Computed values

full-Heusler VRu2Ge
functional: LAK
formation energy: -0.45 eV per atom

Ti5Si3 (space group P63/mcm)
functional: PET-OMATPES (a learned potential that was trained on r2SCAN), at its own relaxed structure and not DFT's
formation energy: -0.80 eV per atom
expt.: formation enthalpy -580 kJ/mol (298 K)

Ti2Na2As2O (space group No. 139)
functional: vdW-DF3-opt2
lattice constant a: 4.040 Å
lattice constant c: 15.182 Å
expt.: a = 4.07, c = 15.288 Å

α-Mg3Sb2
functional: PBE0
calculated band gap: 1.17 eV
expt.: band gap 0.82 eV (hexagonal)

Sn3Sc5 (space group No. 193)
functional: vdW-DF2
volume: 24.8 Å³ per atom
expt.: volume 22.85 Å³/atom (diffraction)

TlPbI3 (space group Cmcm), on the r2SCAN+rVV10 structure
functional: r2SCANh
calculated band gap: 2.94 eV
expt.: band gap 2.3 eV

γ-CuI (space group F-43m)
functional: PBE0
bulk modulus: 37 GPa
expt.: bulk modulus 36.6 GPa (powder, high-pressure neutron diffraction)

akimotoite (MgSiO3) (space group No. 148)
functional: LAK
calculated least direct gap: 7.40 eV
expt.: MgSiO3 (enstatite, Pbca): band gap 8.8 eV (300 K, normal-incidence specular reflectance)

rocksalt SrTe
functional: GGA-PBE
lattice constant a: 6.721 Å
expt.: a = 6.66 Å (NaCl type, 298 K)

CaF2-type CoSi2
functional: r2SCAN+rVV10
volume: 12.4 Å³ per atom
expt.: volume 12.87 Å³/atom (diffraction)

rocksalt EuO
functional: RPBE
isotropic shear modulus: 56.9 GPa
isotropic Young's modulus: 140 GPa
isotropic Poisson's ratio: 0.228
elastic constant C11: 168 GPa
elastic constant C12: 44.7 GPa
elastic constant C13: 44.7 GPa
expt.: C11 190 GPa (ultrasonic velocity), C12 42.5 GPa (78 K)

alpha-quartz-type GaAsO4
functional: rVV10
bulk modulus: 38 GPa

TiAg2Cs2S4 (space group No. 132)
functional: vdW-DF2
lattice constant a: 6.287 Å
lattice constant c: 13.995 Å
expt.: a = 6.024, c = 13.566 Å (153 K, X-ray diffraction)

Bi12GeO20 (space group No. 197)
functional: PBE0
bulk modulus: 58 GPa
expt.: bulk modulus 63.3 GPa

brucite Mg(OH)2 (space group P-3m1)
functional: r²SCAN
calculated band gap: 5.21 eV

KV2O13I3 (space group No. 46)
functional: revPBE
formation energy: -1.03 eV per atom

pyrochlore Ti2Y2O7
functional: GGA-PBE
lattice constant a: 10.157 Å
expt.: a = 10.099 Å (293 K, diffraction)

SnCsI3 (space group No. 62)
functional: r2SCANh
remark: it relaxed far from the starting structure
volume: 47.1 Å³ per atom
expt.: volume 43.59 Å³/atom (300 K, diffraction)

crednerite MnCuO2
functional: GGA-PBE
bulk modulus: 103 GPa
expt.: bulk modulus 116 GPa (monoclinic distorted delafossite, powder, synchrotron XRD in diamond anvil cell)

EuB6 (space group No. 221)
functional: r²SCAN
volume: 10.2 Å³ per atom
expt.: volume 10.51 Å³/atom (diffraction)

Mg2Pb (space group Fm-3m)
functional: HSE06+D3
isotropic shear modulus: 35.2 GPa
isotropic Young's modulus: 85.0 GPa
isotropic Poisson's ratio: 0.208
elastic constant C11: 87.7 GPa
elastic constant C12: 29.0 GPa
elastic constant C13: 29.0 GPa
expt.: shear modulus 28.3 GPa, Young's modulus 68.2 GPa, Poisson's ratio 0.21, C11 71.7 GPa, C12 22.1 GPa

zincblende GaP (space group No. 216)
functional: AM05
remark: without LO-TO splitting
highest zone-center phonon frequency: 355 cm⁻¹
expt.: highest zone-centre phonon 364.8 cm⁻¹ (far-infrared ellipsometry)

AlVTe2O8 (space group P21/c), on the r2SCAN+rVV10 structure
functional: PBEsol-1/2
calculated band gap: 2.98 eV
expt.: band gap 2.9 eV (UV-vis diffuse reflectance)

PbLi2GeS4 (space group No. 121), on the r2SCAN structure
functional: G0W0@HSE06
calculated band gap: 3.67 eV
expt.: band gap 2.41 eV (tetragonal)

cubic perovskite MnTlCl3
functional: HSE
spin moment of Mn: 4.47 μB
expt.: MnTlCl3 (phase not stated): ordered moment 4.7 μB (for Mn, 4.2 K, neutron diffraction)

rhombohedral FeBiO3 (space group No. 161)
functional: r2SCAN+D3
volume: 12.3 Å³ per atom
expt.: volume 12.48 Å³/atom (diffraction)

α-Ta2SrO6
functional: r²SCAN
volume: 13.2 Å³ per atom
expt.: volume 13.12 Å³/atom (diffraction)

Ga3Ce3Ge2O10S3 (space group No. 190)
functional: r2SCAN+rVV10
calculated least direct gap: 0.85 eV

wurtzite MgTe (space group P63mc), on the r2SCAN+rVV10 structure
functional: PBE0
calculated least direct gap: 4.02 eV
expt.: band gap 3.49 eV (β, wurtzite, direct)

alpha-Sr3P2O8 (space group No. 166)
functional: r²SCAN
cohesive energy: 5.83 eV per atom

fluorapatite (Ca5P3O12F)
functional: r²SCAN
lattice constant a: 9.357 Å
lattice constant c: 6.864 Å
expt.: a = 9.367, c = 6.884 Å (fluorapatite, synthetic)

OsCa3LiO6 (space group No. 167)
functional: BEEF-vdW
lattice constant a: 9.398 Å
lattice constant c: 10.868 Å
expt.: a = 9.274, c = 10.78 Å (290 K, diffraction)